Calculated properties

When the N(O) defect (next to 1 Ru and 2 W) in orthorhombic RuWO5 (Amm2, no. 38) (under -0.75% of biaxial strain in the (100) plane (on the ordered crystal's own axes), 5% N) is calculated with DFT (LDA), the average DOS within approximately ±0.4 eV of the Fermi level is 0.306 states/eV per atom.
When the V(Ge) (q = 0) defect (next to 2 Ge, 3 Sc and 4 Y) in orthorhombic YScGe2 (Pmc21, no. 26) (32-atom cell) is calculated with DFT (r2SCAN), the average DOS within approximately ±0.4 eV of the Fermi level is 0.540 states/eV per atom.
When a neutral Zn-on-Sc antisite in ScZn2Ge (P4/mmm) (32-atom cell) is calculated with hybrid DFT (HSE06), the average DOS within approximately ±0.4 eV of the Fermi level is 0.261 states/eV per atom.
We ran DFT (r2SCAN) on monoclinic CaPt4Au8 (C2/m, no. 12) and found that its average DOS within approximately ±0.4 eV of the Fermi level is 0.434 states/eV per atom.
When rhombohedral MoAl5 (R-3c, no. 167) is calculated with DFT (r2SCAN), the average DOS within approximately ±0.4 eV of the Fermi level is 0.254 states/eV per atom.
We ran DFT-PBEsol on the V(O) (q = 0) defect (next to 2 Co and 1 Ni) in monoclinic Co3Ni2O8 (C2/m, no. 12) (26-atom cell) and found that its average DOS within approximately ±0.4 eV of the Fermi level is 0.619 states/eV per atom, its spin polarization ratio near the Fermi energy is -3.08 %, its net μ_spin per cell is 7.669 μB and its largest atomic spin magnetic moment is 1.241 μB.
We ran r2SCAN+rVV10+SOC on Ba5TaN4F2 (Cm) and found that its average DOS within approximately ±0.4 eV of the Fermi level is 0.200 states/eV per atom.
When the Al(i) (q = 0) defect in tetragonal CaPtAuAl2 (P4/nmm, no. 129) (30-atom cell) is calculated with DFT (r2SCAN), the average DOS within approximately ±0.4 eV of the Fermi level is 0.414 states/eV per atom.
We ran hybrid DFT (HSE06) on a neutral In-on-Hf antisite (6-fold site) in Hf4InN3 (P63/mmc) (48-atom cell) and found that its average DOS within approximately ±0.4 eV of the Fermi level is 0.179 states/eV per atom.
When the Ge(Al) defect in tetragonal Ag2ZnAlTe4 (I-4, no. 82) (1 in 4) is calculated with r2SCAN+SOC, the average DOS within approximately ±0.4 eV of the Fermi level is 0.427 states/eV per atom.
When TaNb2Mo5 (I4/mmm) is calculated with DFT (r2SCAN), the average DOS within approximately ±0.4 eV of the Fermi level is 0.550 states/eV per atom.
We ran r2SCAN-L on monoclinic NbTi5C6 (P2/m, no. 10) and found that its average DOS within approximately ±0.4 eV of the Fermi level is 0.221 states/eV per atom.
We ran HISS on the Ru(Co) defect in tetragonal CoPtNi2Al2 (P4mm, no. 99) (1 in 4) and found that its average DOS within approximately ±0.4 eV of the Fermi level is 0.300 states/eV per atom, its spin polarization ratio near the Fermi energy is 1.26 %, its net μ_spin per cell is 6.473 μB and its largest atomic spin magnetic moment is 1.933 μB.
We ran DFT (LDA) on famatinite-type Cu3AsSe4 and found that its average DOS within approximately ±0.4 eV of the Fermi level is 0.384 states/eV per atom.
We ran rMS-RPBEl on MgLa3Ag4 (P4/mmm) and found that its average DOS within approximately ±0.4 eV of the Fermi level is 0.860 states/eV per atom.
When the Ag(Cu) defect (site 1 of 2) in monoclinic Cu3AsS3Se (Cm, no. 8) (1 in 12) is calculated with DFT-PBEsol, the average DOS within approximately ±0.4 eV of the Fermi level is 0.302 states/eV per atom.
When orthorhombic Ti2VO6 (Pnnm, no. 58) is calculated with DFT-PBEsol, the average DOS within approximately ±0.4 eV of the Fermi level is 0.383 states/eV per atom, the spin polarization ratio near the Fermi energy is 81.51 % and the largest atomic spin magnetic moment is 0.703 μB.
When triclinic ordered Mg4.5Cd0.5Au3 (P1, no. 1) (middle pair) is calculated with OFR2 (remark: doubtful), the average DOS within approximately ±0.4 eV of the Fermi level is 0.323 states/eV per atom.
When tetragonal Sr2RuPt3Ge4 (P-4m2, no. 115) is calculated with HSE12, the average DOS within approximately ±0.4 eV of the Fermi level is 0.300 states/eV per atom.
When orthorhombic NbCuSn (Pnma, no. 62) is calculated with DFT-PBEsol, the average DOS within approximately ±0.4 eV of the Fermi level is 0.337 states/eV per atom, the shear modulus (VRH average) is 60.92 GPa, the E_VRH is 160.9 GPa, the ν_VRH is 0.321, the longitudinal sound speed in the polycrystalline material is 5.040 km/s and the aggregate shear-wave velocity V_S is 2.589 km/s.
When cubic Ti6PdIn (Pm-3, no. 200) is calculated with hybrid DFT (HSE06), the average DOS within approximately ±0.4 eV of the Fermi level is 0.715 states/eV per atom.
We ran hybrid DFT (HSE06) on the Pt(Ni) defect in cubic TiCoNiCu (F-43m, no. 216) (1 in 8) and found that its average DOS within approximately ±0.4 eV of the Fermi level is 0.342 states/eV per atom.
When L21 TaCo2Al is calculated with MS-PBEl, the average DOS within approximately ±0.4 eV of the Fermi level is 0.228 states/eV per atom, the spin polarization ratio near the Fermi energy is 98.45 % and the largest atomic spin magnetic moment is 1.125 μB. Measurements on it find an ordered moment of 0.75 μB (for Co).
When the V(Mg) (q = 0) defect (next to 10 Mg and 2 Zr) in hexagonal Mg14ZrNi (P-6m2, no. 187) (32-atom cell) is calculated with DFT (LDA), the average DOS within approximately ±0.4 eV of the Fermi level is 0.551 states/eV per atom.
When a neutral Sc-on-Zn antisite in Sc5Pd4Zn (P4/mmm) (40-atom cell) is calculated with DFT (r2SCAN), the average DOS within approximately ±0.4 eV of the Fermi level is 0.787 states/eV per atom.
When the Sc(Fe) (q = 0) defect in tetragonal ScFe4Al8 (I4/mmm, no. 139) (26-atom cell) is calculated with SCAN+rVV10, the average DOS within approximately ±0.4 eV of the Fermi level is 0.463 states/eV per atom, the spin polarization ratio near the Fermi energy is -27.17 %, the net μ_spin per cell is 11.16 μB and the largest atomic spin magnetic moment is 2.038 μB.
When the Ge(Sb) defect in monoclinic CaCu2Sb2O4Se2 (C2/m, no. 12) (1 in 8) is calculated with rVV10, the average DOS within approximately ±0.4 eV of the Fermi level is 0.371 states/eV per atom.
When Ru5Rh (P-6m2) is calculated with DFT-PBEsol, the average DOS within approximately ±0.4 eV of the Fermi level is 0.872 states/eV per atom.
We ran DFT (LDA) on rhombohedral Sc3Fe8Ga (R3m, no. 160) and found that its average DOS within approximately ±0.4 eV of the Fermi level is 0.977 states/eV per atom, its spin polarization ratio near the Fermi energy is -1.41 % and its largest atomic spin magnetic moment is 1.566 μB.
When tetragonal Co8Cu (I4/mmm, no. 139) is calculated with DFT-PBEsol, the average DOS within approximately ±0.4 eV of the Fermi level is 1.078 states/eV per atom, the spin polarization ratio near the Fermi energy is -59.05 % and the largest atomic spin magnetic moment is 1.621 μB.
When the V(P) (q = 0) defect in monoclinic ordered MoAs0.75P0.25 (Pm, no. 6) (32-atom cell) is calculated with DFT (r2SCAN), the average DOS within approximately ±0.4 eV of the Fermi level is 0.605 states/eV per atom.
When tetragonal Ca8Bi5S (I-4, no. 82) is calculated with DFT (LDA), the average DOS within approximately ±0.4 eV of the Fermi level is 0.424 states/eV per atom.